Computed values

DFT-LDA predicts that WMoO6 (space group P6/mmm) has an atomic volume of 14.8 Å³/atom.

PBE+D3(BJ) gives AlBAs2 (space group P3m1) an atomic volume of 17.5 Å³/atom.

MACE-MPA-0+D3(BJ) (machine-learned potential) gives Ba2ZrSnO6 (space group #225) an atomic volume of 14.7 Å³/atom.

Experimentally, unstrained S (Fddd) has a volume of 25.76 Å³/atom (298 K, diffraction). PET-MAD-S 1.6+D3(BJ) (machine-learned potential) gives elemental sulfur (space group #154) (uniaxial strain ε = +1.5% along [1-100]) an atomic volume of 25.2 Å³/atom.